CoCu (space group P-6m2), -1.6% biaxial strain in the (11-20) plane; SevenNet-l3i5 (machine-learned potential); atomic volume 11.3 Å³ per atom
hexagonal sodium sulphide (space group #194), at 2 GPa; DFT (LDA); atomic volume 18.0 Å³ per atom [observed: Na2S (Fm-3m) at ambient pressure: volume = 23.39 Å³/atom (diffraction)]
monoclinic ZrGeSi2O8 (space group #10), +2% biaxial strain in the (100) plane, other dimensions held; PET-OMat-S (machine-learned potential); ΔE vs. the undeformed cell 13.21 meV atom⁻¹; mean in-plane stress σ_∥ (positive = tensile) 10.47 GPa
tetragonal BaLa2Ni2O7 (space group #139); DFT (r2SCAN); theoretical band gap on the k-point mesh, which may exceed the true gap (0 if below 0.1 eV) 0.00 eV